PBEsol predicts that a (110)-oriented ZrSiO₄ surface (space group I4₁/amd) (thickness t = 9.4 Å) has an electron affinity of 3.54 eV. LDA predicts that a (11-20)-oriented CSi₇ surface (space group R3m) (thickness t = 3.7 Å) has an electron affinity of 4.60 eV. PBE+D3(BJ) predicts that a (100)-oriented Ga₂BAsSb₂ surface (space group Imm2) (thickness t = 7.9 Å) has an electron affinity of 4.31 eV. PBE predicts that the (11-20) surface of CaMg2Bi2 (space group P-3m1) (7.1 Å film) has an electron affinity of 3.56 eV. WC gives a (100)-oriented beta-Ga₂O₃ surface (space group C2/m) (thickness t = 18.2 Å) an electron affinity of 5.18 eV. When it is measured, the electron affinity is 4 eV (single crystal, (100) face, photoemission spectroscopy). r²SCAN predicts that a (100)-oriented Ag₂GeS₃ surface (space group Cmc2₁) (thickness t = 5.8 Å) has an electron affinity of 3.99 eV. HSE06@PBE gives the (110) surface of ZnO (space group F-43m) (9.7 Å film) an electron affinity of 4.73 eV. When ZnO (wurtzite, P63mc) is measured, the electron affinity is 4.35 eV. PBE0@PBE predicts that a (001)-oriented surface of HfO₂ (hafnium oxide) (space group Pbca) (thickness t = 5.1 Å) has an electron affinity of 3.16 eV. Experimentally, HfO2 (phase not stated) has an electron affinity of 2.7 eV. LDA gives a two-dimensional structure of HgGeBr₃Cl₃ (remark: doubtful) an electron affinity of 5.36 eV. PBEsol predicts that a sheet of Cr2O2BrCl has an electron affinity of 4.75 eV. PBE gives a (110)-oriented surface of NbN (niobium nitride) (space group I4₁md) (thickness t = 6.1 Å) an electron affinity of 2.41 eV. r²SCAN gives a (11-20)-oriented surface of InGaMgO₄ (indium gallium magnesium oxide) (space group R3m) (thickness t = 6.7 Å) an electron affinity of 4.02 eV. HSE06@PBE gives a (100)-oriented BiSi₂TaO₈ surface (space group I-4m2) (thickness t = 10.3 Å) an electron affinity of 3.61 eV. PBE+D3(BJ) predicts that a two-dimensional structure of InSe (indium selenide) has an electron affinity of 4.27 eV. PBE gives a (001)-oriented GeSi₂ surface (space group C2/c) (16.2-Å-thick slab passivated with hydrogen) an electron affinity of 3.79 eV. rev-vdW-DF2 predicts that a sheet of Hf4TiSnS12 (space group P-1) (1 layer) has an electron affinity of 6.05 eV. HSE06@PBE predicts that a two-dimensional structure of ordered In₀.₅Ga₀.₅Se (space group P-3m1) (3 ML) (remark: doubtful) has an electron affinity of 4.27 eV. LDA gives a (010)-oriented surface of MgLa₂TiO₆ (magnesium lanthanum titanium oxide) (space group P2₁/c) (thickness t = 5.7 Å) an electron affinity of 2.26 eV. HSE06 predicts that a (110)-oriented zinc-blende AlSb surface (thickness t = 13.1 Å) has an electron affinity of 4.02 eV. Measurements on it find an electron affinity of 3.6 eV (single crystal, (110) face, 300 K). HSE06 predicts that a (001)-oriented rock-salt SnSe surface (space group Fm-3m) (thickness t = 6.0 Å) has an electron affinity of 3.10 eV. In the lab, SnSe (orthorhombic (GeS-type, Pnma)) shows an electron affinity of 4.03 eV ((100) face, photoemission plus optical absorption). HSE06@PBE gives the (100) surface of Na2MgCl4 (space group Pbam) (10.3 Å film) an electron affinity of 2.63 eV. LDA gives a (11-20)-oriented Cd₃SeTe₂ surface (space group P3m1) (thickness t = 4.5 Å) an electron affinity of 3.73 eV. LDA predicts that a two-dimensional structure of TiPbCl₃I₃ (space group P3) (2 ML) (remark: doubtful) has an electron affinity of 5.33 eV. PBE+D3(BJ) predicts that a two-dimensional structure of InAlS₃ (indium aluminum sulfide) (space group Cm) (2 ML) (remark: doubtful) has an electron affinity of 5.35 eV.